Calculations on Bi2NbRb7Sb2 (Imma) with HSE06 yield a calculated least direct gap of 0.94 eV.
With HSE06, we obtain for CuB3SeS3 (C2/m) (temperature: 300) a lattice thermal conductivity along c at 300 K by the Boltzmann equation in HSE06 of 3.40 W/(m K).
Calculations on In2Ga4O9 (P63/mcm) with HSE06 yield a calculated least direct gap of 3.50 eV and a calculated band gap with spin-orbit coupling of 3.37 eV.
With perturbation theory (r2SCAN), we obtain for Bi3LaSr3 (P213) (temperature: 600, bands: hse06, carriers: electrons, doping: 19) an electronic permittivity, as AMSET was given it of 12.4.
In experiments on Nb3Ge (Pm-3n), the volume is 17.25 Å³/atom (diffraction). Calculations on A15 niobium-germanium with r²SCAN yield a volume of 17.0 Å³/atom.
Calculations on In9Ca (P63mc) with PBEsol yield a volume of 26.9 Å³/atom.
Calculations on BiAl2InSb2 (P-4m2) with r2SCAN+rVV10 yield a volume of 31.8 Å³/atom.
Calculations on Ir2SnSb4Te (Pnnm) (temperature: 900, doping: 20) with r²SCAN yield a calculated band gap with spin-orbit coupling, negative for an overlap of 0.45 eV.
Calculations on NiCoNb4 (P4/mcc) with r²SCAN yield a density of 8.73 g/cm³, an energy above competing phases of -1 meV/atom, a cohesive energy of 5.98 eV/atom and a states at Fermi level of 1.03 per eV per atom.
Calculations on Y3C2Cl2 (R-3m) with r2SCAN+D4 yield a density of 4.25 g/cm³, an energy above competing phases of 163 meV/atom and a states at Fermi level of 0.34 per eV per atom.
With r²SCAN, we obtain for a (0001)-oriented SnFe8 surface (R-3) a work function of 4.11 eV.
Calculations on a (001)-oriented Sn2Sb surface (I41/amd) with r2SCAN+rVV10 yield a work function of 4.17 eV.
With r²SCAN, we obtain for a (10-11)-oriented Be3SrO4 surface (P-62c) a surface energy of 1.32 J/m2.
Calculations on Li2MgAlBTe5 (C2221) with B3LYP (remark: without LO-TO splitting) yield a highest zone-center phonon of 501 cm-1.
With r2SCANh, we obtain for ordered Sc0.125Ga0.875N (Cm) (remark: without LO-TO splitting) a highest zone-center phonon of 724 cm-1.
Calculations on AlInLiGeSb (R3m) with r2SCAN+rVV10 yield a magnetic moment of 0.00 μB/atom.
With r²SCAN, we obtain for a (010)-oriented Ir8V2Nb3Ta3Ge8 surface (Pmm2) a surface energy of 2.49 J/m2.
Calculations on a (201)-oriented CuLaO3 surface (C2/c) with r2SCAN+U yield an ionization potential of 5.02 eV.
With r²SCAN, we obtain for Co2Ba5N4 (P4/ncc) a largest atomic moment of 1.58 μB, a magnetisation of 0.17 T and a lead of parallel spins over the best other order of 6 meV per magnetic atom.
Measurements on MnNiO3 (R-3) find an ordered moment of 2.2 μB (for Mn, neutron diffraction). Measurements on MnNiO3 (ilmenite, R-3) find a saturation magnetisation of 0.126 T (298 K). Calculations on MnNiO3 (Pnma) with r2SCAN+U yield a largest atomic moment of 2.58 μB, a magnetisation of 0.00 T and a lead of parallel spins over the best other order of -17 meV per magnetic atom.
With r²SCAN, we obtain for a (010)-oriented wurtz-stannite MgCu2SiSe4 surface an ionization potential of 5.12 eV.
With HSE06, on the structure from r2SCAN+U, of the electrons alone, at long wavelengths, we obtain for V3Nb6O11 (P-3m1) a refractive index in HSE06 of 2.885 and a birefringence in HSE06 of 0.009.
Calculations on Ga2Ru4MnGe6 (I4122) with r²SCAN yield a magnetic moment of 0.00 μB/atom.
Calculations on SnMnCs2O4 (Pca21) with r2SCAN+U yield a volume of 20.4 Å³/atom.
Calculations on Co4Fe2MnHf (I4/mmm) with r²SCAN yield a magnetic moment of 1.86 μB/atom.
With PBEsol, with the gap widened to HSE06's, we obtain for ordered In0.2Al0.8Sb (I-4) (carriers: electrons) an electronic permittivity with the gap widened to HSE06's of 10.9 and a static permittivity with the gap widened to HSE06's of 12.4.
With r2SCAN, from the optical spectrum, we obtain for Ta2MnSi4N9 (P3m1) a plasma energy of the free electrons of 1.12 eV.
With r2SCAN+rVV10, we obtain for holmium(III) telluride (Fddd) (remark: 4f levels left out) a calculated Kane energy of the transition across the least direct gap of 0.00 eV.
Calculations on K2Mo3ReO12 (R-3m) (spin-orbit: if heavy) with the Boltzmann equation for a metal (r2SCAN, scaled by Ziman's formula, with PBEsol's spin-orbit correction) yield a phonon-limited resistivity at 77 K by Ziman's formula in r2SCAN, with any correction for spin-orbit coupling of 1.24 μΩ cm.
With HSE06, we obtain for RuMgGdB6 (Pmma) a calculated band gap of 0.00 eV.
Calculations on the (111) surface of LiPd3H4 (Pm-3m) with r²SCAN yield a surface energy of 0.70 J/m2.
In experiments on LiTiS2 (P-3m1), the volume is 16.03 Å³/atom (diffraction). Calculations on 3R-LiTiS2 (R-3m) with r²SCAN yield a volume of 16.2 Å³/atom.